When a 2D sheet of CdCl<sub>2</sub> (two layers, turned 180°, Cl over Cl) is calculated with DFT-LDA, the interlayer binding energy E<sub>b</sub> of the two sheets is 0.052 J/m².

When MgZnSn<sub>2</sub>Se<sub>4</sub> in Pm (1 + 1 superlattice) is calculated with DFT (PBEsol), the average distance d<sub>avg</sub> from Zn to the 4 nearest atoms is 2.484 Å and the average distance d<sub>avg</sub> from Mg to the 4 nearest atoms is 2.587 Å.

Measurements on CdGa2S4 (I-4) find a hole mass of 0.59 m_e (single crystal, 10 K, analysis of measured exciton spectra). When defect chalcopyrite CdGa<sub>2</sub>S<sub>4</sub> is calculated with DFT (PBEsol), the hole eff. mass (directional harmonic avg.) is 0.487 m_e.

When Al<sub>2</sub>SbAs in P-4m2 (1 + 1 superlattice) is calculated with PET-MAD-S 1.6 (machine-learned potential), the G<sub>Hill</sub> is 33.33 GPa, the Hill-averaged Young's modulus is 83.90 GPa, the Poisson's ratio (Voigt–Reuss–Hill average) is 0.259, the empirical Vickers hardness estimate is 5.032 GPa, the polycrystalline longitudinal sound velocity is 5.072 km s⁻¹ and the polycrystalline shear wave velocity is 2.893 km s⁻¹.

When HfZrSn2O8 in C222 is calculated with SevenNet-l3i5+D3(BJ) (machine-learned potential), the G<sub>Hill</sub> is 39.26 GPa, the Hill-averaged Young's modulus is 109.2 GPa, the largest normal-mode wavenumber at the simulation cell's Brillouin-zone center is 787.8 cm^-1, the Poisson's ratio (Voigt–Reuss–Hill average) is 0.391, the polycrystalline longitudinal sound velocity is 5.946 km s⁻¹ and the polycrystalline shear wave velocity is 2.518 km s⁻¹.

We ran MACE-MPA-0 (machine-learned potential) on AgCuSn in I4/mmm and found that its E<sub>f</sub> is 0.04 eV/atom.

When CuNiInSb in P2<sub>1</sub> (2 + 2 superlattice) is calculated with DFT (PBEsol), the electronic density of states near the Fermi level (within about 0.4 eV) is 0.414 states/eV per atom.

When LiMgBi in P4/nmm is calculated with DFT (PBE) (remark: doubtful: it includes the strain energy of another functional's geometry), the E<sub>f</sub> is -0.38 eV/atom.

When Cs<sub>2</sub>LiBi in Cmcm is calculated with DFT (PBE) (remark: doubtful), the hole eff. mass (directional harmonic avg.) is 2.483 m_e.

When Pt<sub>2</sub>GeSi in Pmn2<sub>1</sub> is calculated with DFT (PBEsol), the lattice parameter a is 3.626 Å, the cell length b is 5.710 Å, the c is 6.001 Å, the density is 13.12 g cm⁻³, the mean nearest-neighbour distance is 2.458 Å and the average distance d<sub>avg</sub> from Pt to the 10 nearest atoms is 2.703 Å.

We ran DFT-LDA on Cu<sub>2</sub>TaNbO<sub>6</sub> in R32 (2 + 2 superlattice) (remark: doubtful) and found that its hole eff. mass (directional harmonic avg.) is 2.817 m_e.

When a 2D sheet of InGaS<sub>2</sub> (two layers, parallel, S over In) is calculated with PBE+rVV10L (remark: doubtful), the ionisation energy is 6.36 eV.

We ran WC on a sheet of BiSbSeTe2 (two layers, turned 180°, Te over Sb) and found that its computed smallest direct gap is 0.532 eV.

In the lab, NiSe (P63/mmc) shows a density of 7.2 g/cm³ (hexagonal, 298 K) and a = 3.67 Å (NiAs type). We ran DFT (PBE) on hexagonal NiSe in P6<sub>3</sub>/mmc and found that its density is 7.379 g cm⁻³, its mean nearest-neighbour distance is 2.504 Å, its lattice parameter a is 3.702 Å, its c is 5.220 Å and its average distance d<sub>avg</sub> from Se to the 6 nearest atoms is 2.504 Å.

We ran GLLB-SC on Mg<sub>2</sub>CdZnSe<sub>2</sub>S<sub>2</sub> in C2/m (2 + 2 superlattice) and found that its effective mass of electrons is 0.31 m_e.

We ran DFT (PBE) on MgZnCd2O4 in Cm (1 + 1 superlattice) and found that its hole eff. mass (directional harmonic avg.) is 0.430 m_e.

When VCrS4 in P2221 (2 + 2 superlattice) is calculated with DFT (PBE), the E<sub>f</sub> is -0.50 eV/atom.

We ran rSCAN on BaSrMg<sub>4</sub>Bi<sub>4</sub> in P-3m1 (1 + 1 superlattice) (remark: doubtful: it includes the strain energy of another functional's geometry) and found that its E<sub>f</sub> is -0.77 eV/atom.

We ran DFT (PBEsol) on V2SSeTe2 in P3m1 and found that its electronic density of states near the Fermi level (within about 0.4 eV) is 0.622 states/eV per atom, its spin polarization near the Fermi level is -21.73 % and its largest atomic spin magnetic moment is 0.705 μB.

We ran DFT (PBE) on In<sub>2</sub>Ga<sub>4</sub>AsPSb<sub>4</sub> in P3m1 (1 + 1 superlattice) (remark: doubtful: it includes the strain energy of another functional's geometry) and found that its E<sub>f</sub> is -0.19 eV/atom.

When TaNbCTe in Imm2 is calculated with DFT (r2SCAN), the V/N is 16.4 Å³ per atom.

When a 2D sheet of VS<sub>2</sub> (two layers, turned 180°, S over S) is calculated with DFT-LDA, the electronic density of states near the Fermi level (within about 0.2 eV) is 0.689 states/eV per atom.

We ran DFT-LDA on a 2D sheet of SnS<sub>2</sub> (two layers, turned 180°, S over S) and found that its electron affinity is 5.64 eV.

We ran PBE+D3(BJ) on Sn<sub>2</sub>SSe<sub>3</sub> in P3m1 and found that its hole eff. mass (directional harmonic avg.) is 0.696 m_e.

When NbMoSe<sub>2</sub>S<sub>2</sub> in P-6m2 (2 + 2 superlattice) is calculated with GFN1-xTB (tight binding), the V/N is 17.6 Å³ per atom.

When ZrNbN<sub>2</sub> in P4/mmm is calculated with WC, the electronic density of states near the Fermi level (within about 0.4 eV) is 0.447 states/eV per atom.

When Mn<sub>3</sub>InC in Pm-3m is calculated with DFT (PBEsol), the V/N is 11.5 Å³ per atom.

When a 2D sheet of GeC (two layers, parallel, C over Ge) is calculated with rev-vdW-DF2, the interlayer binding energy E<sub>b</sub> of the two sheets is 0.314 J/m².

When LaThAg<sub>4</sub> in P6/mmm (1 + 1 superlattice) is calculated with AM05, the electronic density of states near the Fermi level (within about 0.4 eV) is 0.764 states/eV per atom.

When a sheet of HfSeTe (two layers, turned 180°, Te over Te) is calculated with optB88-vdW, the electronic density of states near the Fermi level (within about 0.2 eV) is 0.217 states/eV per atom.

We ran hybrid DFT (HSE06) on a 2D sheet of Al<sub>2</sub>SeS (two layers, parallel, Se over a hollow) (remark: doubtful) and found that its electron affinity is 3.91 eV.

We ran PBE+D3(BJ) on a sheet of InS and found that its ionisation energy is 6.41 eV.